At the DFT-PBEsol level, SbSeU [P4/nmm] shows a volume of 23.6 Å³ per atom. Experimentally, it has a volume of 25.20 Å³/atom (diffraction).

At the MACE-MPA-0 (machine-learned potential) level, In6GaBi [P4/mmm] (-1.5% biaxial strain in the (100) plane) shows a volume of 27.1 Å³ per atom.